Calculated properties

At the DFT (PBEsol) level, the (0001) surface plane of geikielite (magnesium metatitanate) (t_film = 18.5 Å) shows an ionization energy of 5.9 eV. According to DFT-LDA, a substitutional Sb impurity at the S site (site 6 of 10) in a sheet of Hf2ZrNb2S10 (x_Sb = 10%) has an average DOS within approximately ±0.4 eV of the Fermi level of 0.341 states/eV per atom. According to PBE0@PBE, BN (boron nitride) in #187 has a calculated minimum direct band gap of 6.559 eV. Experimentally, BN (hexagonal (h-BN), P63/mmc) has a smallest direct gap of 6.4 eV (film, 300 K, photocurrent spectroscopy). According to vdW-DF-cx, a neutral vacancy on the N sublattice (next to 6 Hf) in Hf3ZrC2N2 in #25 (32 atoms/cell) has an average DOS within approximately ±0.4 eV of the Fermi level of 0.227 states/eV per atom. At the DFT (PBEsol) level, a neutral vacancy on the Ni sublattice (site 2 of 2) in CoNiSi4 in #74 (24 atoms/cell) shows an average DOS within approximately ±0.4 eV of the Fermi level of 0.255 states/eV per atom. At the DFT (PBEsol) level, a substitutional Ge impurity at the P site in LiZnPS4 (lithium zinc thiophosphate) in #82 (substituted fraction x = 1/5) (remark: doubtful) shows a net spin magnetization integrated over the cell of 0.319 Bohr magnetons and a largest local spin magnetic moment μ_spin of 0.026 Bohr magnetons. According to rev-vdW-DF2, Sb4SeTe5 in C2/m has a lattice parameter along the a axis of 20.27 angstrom, a lattice constant b of 4.272 angstrom, a lattice parameter c of 7.392 angstrom and a lattice parameter β (conventional cell) of 96.95 deg. At the r2SCAN meta-GGA level, FeNiB2(010) surface in #31 (t_film = 5.2 Å) (remark: doubtful) shows an average DOS within approximately ±0.2 eV of the Fermi level of 0.668 states/eV per atom. At the DFT (PBEsol) level, the (010) surface plane of InTe (indium monotelluride) in #12 (t_film = 6.7 Å) shows an ionization energy of 4.8 eV. At the r2SCAN meta-GGA level, a substitutional Rh impurity at the Cr site in Sr2CrHfO6 in #225 (substituted fraction x = 1/4) (remark: doubtful) shows an average DOS within approximately ±0.4 eV of the Fermi level of 0.294 states/eV per atom, a degree of spin polarisation around E_F of 95.72 %, a net spin magnetization integrated over the cell of 4.993 Bohr magnetons and a largest local spin magnetic moment μ_spin of 2.080 Bohr magnetons. According to PBE+D3(BJ), BiSbSTe2 in #12 has a lattice parameter along the a axis of 19.51 angstrom, a lattice constant b of 4.192 angstrom, a lattice parameter c of 7.277 angstrom, a volumetric mass density of 6.950 g/cm^3, a mean nearest-neighbour distance of 2.951 angstrom and a lattice parameter β (conventional cell) of 97.05 deg. According to MS2, a substitutional C impurity at the N site in willemite-II silicon nitride (substituted fraction x = 1/16) has a net spin magnetization integrated over the cell of 1 Bohr magnetons and a largest local spin magnetic moment μ_spin of 0.358 Bohr magnetons. At the r2SCAN meta-GGA level, a substitutional In impurity at the Hf site in HfTe2 (hafnium ditelluride) in #227 (substituted fraction x = 1/16) (remark: doubtful) shows a substitution energy of 2.4 eV. At the MACE-MPA-0 (machine-learned potential) level, GeHfSn2O8 in #115 shows a highest zone-center phonon frequency of the computed cell of 905.8 cm⁻¹. At the r2SCAN0+D4 level, BiSb3STe2Se3 in #8 shows a calculated band gap of 1.2 eV. At the PET-OMat-S (machine-learned potential) level, VNbO4 in #44 shows a bulk modulus B_0 of 103 GPa. At the r2SCAN meta-GGA level, a neutral Se vacancy (next to 3 W) in WVSe4 in P-6m2 (24-atom cell) shows an average DOS within approximately ±0.4 eV of the Fermi level of 0.245 states/eV per atom, a degree of spin polarisation around E_F of -25.85 %, a net spin magnetization integrated over the cell of 3.973 Bohr magnetons and a largest local spin magnetic moment μ_spin of 1.098 Bohr magnetons. At the DFT (PBE) level, L12 Fe3Ga shows a magnetic moment of 1.8 Bohr magnetons per atom. According to DFT (PBE), a sheet of Mo2SeSTe2 (remark: doubtful) has a CBM depth below vacuum of 4.5 eV. At the r2SCAN meta-GGA level, K2MgH4 in #139 ((001) biaxial strain, ε_∥ = +3.6%) shows a calculated widest DOS gap near the Fermi level E_F of 3.963 eV and a calculated energy gap between occupied and unoccupied states of 3.963 eV. According to DFT (PBE), TiBrCl(100) surface in #129 (t_film = 6.9 Å) has a magnetic moment of 0.7 Bohr magnetons per atom. According to DFT (PBEsol), ScAlO3 (scandium aluminate) in #155 has a bulk modulus B_0 of 211 GPa. When ScAlO3 (Pnma) is measured, the bulk modulus is 218 GPa (isothermal equation of state from diffraction to 5.2 GPa). At the HSE06 hybrid DFT level, a substitutional Pb impurity at the Ga site in InGaAl2O6 in #146 (substituted fraction x = 1/4) shows a calculated widest DOS gap near the Fermi level E_F of 1.757 eV, a calculated energy gap between occupied and unoccupied states of 0.938 eV, a net spin magnetization integrated over the cell of 0.988 Bohr magnetons and a largest local spin magnetic moment μ_spin of 0.271 Bohr magnetons. According to DFT (PBE), a 2D slab of In4Ga2SeS5 (remark: doubtful) has an ionization energy of 6.1 eV. According to DFT (PBE), Ta2NbN3 in #155 has a volumetric mass density of 12.58 g/cm^3, a mean nearest-neighbour distance of 2.230 angstrom, a lattice parameter along the a axis of 5.116 angstrom, a lattice parameter c of 8.679 angstrom, a mean nearest-neighbour (NN) distance of tantalum for a coordination number of 6 of 2.233 angstrom and a mean nearest-neighbour (NN) distance of niobium for a coordination number of 6 of 2.242 angstrom. According to DFT (PBE), Al2Cu(110) surface in #71 (t_film = 6.8 Å) has an average DOS within approximately ±0.2 eV of the Fermi level of 0.386 states/eV per atom. According to DFT (PBE), a substitutional P impurity at the S site (next to 1 Ca and 3 Cd) in CdHgCa2S4 in #156 (x_P = 25%) has a lattice parameter along the a axis of 4.292 angstrom, a lattice parameter c of 14.64 angstrom, an average distance from the impurity site to the 4 nearest atoms of 2.733 angstrom and a change in cell volume per atom of 1.105 %. According to MACE-MPA-0 (machine-learned potential), HfZr2N3 in #59 has a G_H of 127.8 GPa, a Hill Young's modulus E_H of 329.4 GPa, a VRH Poisson's ratio of 0.289, a polycrystalline longitudinal sound velocity of 6.818 km/s, an isotropic aggregate V_S of 3.716 km/s and a Debye temperature Θ_D from the average sound velocity of 538.2 K. At the DFT (PBE) level, In2CS(11-20) surface in #160 (t_film = 9.6 Å) shows a CBM depth below vacuum of 4.4 eV. According to DFT-LDA, GeSb2Te4 (GST124) in #166 has an average DOS within approximately ±0.4 eV of the Fermi level of 0.476 states/eV per atom. At the DFT (PBE) level, α-niobium subcarbide in #62 shows an average DOS within approximately ±0.4 eV of the Fermi level of 0.432 states/eV per atom. At the DFT (PBE) level, a neutral Se-on-W antisite (next to 3 Se and 3 Te) in ordered WSe1.5Te0.5 in #156 (pure-element reservoirs, 24-atom supercell) (remark: doubtful: it includes the strain energy of another functional's geometry) shows a formation energy of 3.2 eV.